LDA+U predicts that monoclinic TiGe2O6 in C2 has a cell volume per atom of 14 Å3/atom.
r2SCAN predicts that TaV2B6 in R-3m has a cell volume per atom of 8 Å3/atom.
PBEsol predicts that rhombohedral Sn4GeSeTe4 in R3m has a cell volume per atom of 29 Å3/atom.
r2SCAN+rVV10 gives monoclinic HfSnZr2S8 in P2/m a cell volume per atom of 23 Å3/atom.
r2SCAN predicts that Mg2AgZn in Fm-3m has a cell volume per atom of 18 Å3/atom.
PBE predicts that cubic ordered Mg0.25Zn0.75S in P-43m has a cell volume per atom of 21 Å3/atom.
MACE-MPA-0 (machine-learned potential) predicts that TiTaSiGe in Pmmn has a cell volume per atom of 16 Å3/atom.
PBE gives monoclinic SnPbGeSi3N8 in Pm a cell volume per atom of 13 Å3/atom.
PBE gives orthorhombic ordered Mg1.5Zn0.5In in Amm2 a cell volume per atom of 22 Å3/atom.
PBEsol gives B1 barium sulfide a cell volume per atom of 32 Å3/atom. Measurements on it find a volume of 32.58 Å³/atom (diffraction).
PBE predicts that orthorhombic VFeB2 in Amm2 has a cell volume per atom of 9 Å3/atom.
PBEsol predicts that tetragonal K5Ca2P3 in I4/mmm has a cell volume per atom of 30 Å3/atom.
MACE-MPA-0+D3(BJ) (machine-learned potential) predicts that monoclinic AlGaO3 in C2/m has a cell volume per atom of 10 Å3/atom.
PET-MAD-S 1.6 (machine-learned potential) gives monoclinic ordered Hf2.5Zr0.5N2 in Pm a cell volume per atom of 14 Å3/atom.
Stillinger-Weber (force field) gives trigonal Cd2HgSeTe2 in P3m1 a cell volume per atom of 32 Å3/atom.
PET-OMat-S (machine-learned potential) gives tetragonal K2HgO2 in I4/mmm a cell volume per atom of 23 Å3/atom. In the lab, K2HgO2 (I4/mmm) shows a volume of 21.47 Å³/atom (diffraction).